First-principles data

formula	space group	case	experiment	functional	remark	volume [Å³ per atom]
beta-Fe₂O₅P	-	uniaxially strained by -1% along [110]	unstrained Fe2O5P (I41/amd): volume 11.08 Å³/atom (293 K, diffraction)	DFT (r2SCAN)	-	11.1
NaV2O5	Pmmn	started as Pmmn	volume 12.25 Å³/atom (295 K, diffraction)	MACE-MPA-0 (machine-learned potential)	-	13.5
Al₃AsSb₂	P3m1	-	-	DFT (PBE)	-	28.3
rock-salt AlN	-	-	AlN (P63mc): volume 10.43 Å³/atom (diffraction)	RPBE	-	8.5
C₃HfMoTa	P3̄m1	15 GPa	-	DFT (r2SCAN)	-	10.8
GeSb₄SnTe₈	C2/m	under biaxial strain of -1.6% in the (100) plane	-	DFT (PBE)	-	30.6
MnTe	Fm-3m	+1.5% biaxial strain in the (111) plane	unstrained MnTe (P63/mmc): volume 25.25 Å³/atom (diffraction)	RPBE	not the ground state	25.9
Nb2N	P-3m1	-	-	DFT (PBE)	-	13.8
GeSi	P6₃/mmc	-	-	DFT (LDA)	-	17.4
Cd₂S₅Zn₃	R3m	under biaxial strain of -3% in the (112̄0) plane	-	WC	-	20.7
AlIn3N4	Pm-3m	-	-	DFT (PBE)	-	12.0
Ge₃O₈Si	Pmm2	-	-	rigid-ion Morse (force field)	-	9.1
CuIn₂	P3̄m1	1 GPa	-	DFT (PBEsol)	-	19.7
Co₃GeRuSi₃	R3	uniaxially strained by +0.8% along [112̄0]	-	PET-OMat-S (machine-learned potential)	-	11.9
B₂Te₅	I4/m	-	-	PBE+D3(BJ)	-	26.0
AlNi₃	P6̄m2	-	-	MACE-MPA-0 (machine-learned potential)	-	11.7
CoO₆Pb₂V	Pmm2	-	-	SevenNet-l3i5 (machine-learned potential)	-	14.3
GaSeTeTl	Ama2	-	-	MACE-MPA-0 (machine-learned potential)	-	30.6
NTi₂	R3̄m	-	NTi2 (I41/amd): volume 12.58 Å³/atom (diffraction)	DFT (PBE)	-	12.6
CuInO₄Sc₂	P6̄m2	-	-	DFT (LDA)	-	13.0
HfSnO4	Cmmm	-	-	MACE-MPA-0+D3(BJ) (machine-learned potential)	-	12.5
AlAs₃In₂	Pm	uniaxially strained by -1.2% along [100]	-	MACE-MPA-0 (machine-learned potential)	-	27.3
BiSn	Cmce	-	-	DFT (r2SCAN)	-	29.8
CrMoNi₂	P4/mmm	-	-	SevenNet-0 (machine-learned potential)	-	12.3
α-AlH₃	-	-	AlH3 (Pnnm): volume 9.52 Å³/atom (293 K, diffraction)	DFT (PBE)	-	8.6
AgInW2O8	P2/c	-0.8% biaxial strain in the (001) plane	unstrained AgInW2O8 (P2/c): volume 12.95 Å³/atom (diffraction)	DFT (PBEsol)	-	12.3
CaHfCo5Ni5	Cmm2	-	-	DFT (LDA)	-	12.2
HfSi₄TaZr₂	Pmmm	3 GPa	-	DFT (PBEsol)	-	16.5
Ge2SiN4	P21/m	-	-	DFT (PBEsol)	-	11.9
O₅SnW	Cc	6 GPa	-	SevenNet-l3i5 (machine-learned potential)	-	11.9
VTa2NbS8	Pmmm	-	-	DFT (PBEsol)	-	19.2
HfN₃VZr	I4mm	-	-	MACE-MPA-0 (machine-learned potential)	-	11.1